Simulation summary

## cubic EuB6 (europium hexaboride) (Pm-3m, No. 221)
revPBE+D3 results
isotropic shear modulus: 111 GPa
isotropic Young's modulus: 271 GPa
isotropic Poisson's ratio: 0.215
elastic constant C11: 458 GPa
elastic constant C12: 8.5 GPa
elastic constant C13: 8.5 GPa
experiment: C11 415 GPa (single crystal, 200 K, ultrasonic), C12 42 GPa (single crystal, 200 K, ultrasonic)

## orthorhombic NaScSe2O6 (Pnma, No. 62)
GGA-PBE results
volume: 15.1 Å³/atom
experiment: volume 14.24 Å³/atom (298 K, diffraction)

## 3R-cuprous chromite
RPBE results
isotropic shear modulus: 51.8 GPa
isotropic Young's modulus: 138 GPa
isotropic Poisson's ratio: 0.334
elastic constant C11: 189 GPa
elastic constant C12: 63.3 GPa
elastic constant C13: 116 GPa
experiment: C11 242 GPa (experimental value quoted from Aktas et al.)

## cubic K2Zn(CN)4 (potassium tetracyanozincate) (Fd-3m, No. 227)
HSE06+D3 results
isotropic shear modulus: 3.95 GPa
isotropic Young's modulus: 11.1 GPa
isotropic Poisson's ratio: 0.403
elastic constant C11: 26.8 GPa
elastic constant C12: 15.2 GPa
elastic constant C13: 15.2 GPa

## rock salt cesium fluoride
optB86b-vdW results
volume: 26.8 Å³/atom
experiment: volume 27.11 Å³/atom (diffraction)

## monoclinic SnZnLi2Se4 (Pc, No. 7)
GGA-PBEsol results
volume: 24.4 Å³/atom
experiment: volume 24.45 Å³/atom (296 K, diffraction)

## monoclinic Na2Ti3O7 (sodium trititanate) (P2_1/m, No. 11)
r²SCAN+D4 results
highest phonon at Γ with LO-TO splitting: 961 cm⁻¹

## defect chalcopyrite In2HgTe4, r2SCAN+rVV10 optimized structure
G₀W₀@HSE06 results
calculated least direct gap: 1.57 eV
experiment: band gap 0.86 eV

## orthorhombic NiGd (Cmcm, No. 63)
r²SCAN results
cohesive energy: 4.64 eV per atom

## CdI2-type manganese(II) iodide, cell and atomic positions from r²SCAN+U+rVV10
PBE0 results
calculated least direct gap: 4.24 eV
experiment: MnI2 (P-3m1): band gap 4.4 eV (film, 1 layer, scanning tunnelling microscopy and spectroscopy)

## MgAgAs-type PdErSb
HSE06+D3 results
isotropic shear modulus: 58.0 GPa
isotropic Young's modulus: 149 GPa
isotropic Poisson's ratio: 0.281
elastic constant C11: 182 GPa
elastic constant C12: 78.6 GPa
elastic constant C13: 78.6 GPa
experiment: Young's modulus 123 GPa (half-Heusler, polycrystal, spark plasma sintered, PEM)

## orthorhombic CsSCN (cesium thiocyanate) (Pnma, No. 62)
r²SCAN+rVV10 results
volume: 25.4 Å³/atom
experiment: volume 26.31 Å³/atom (diffraction)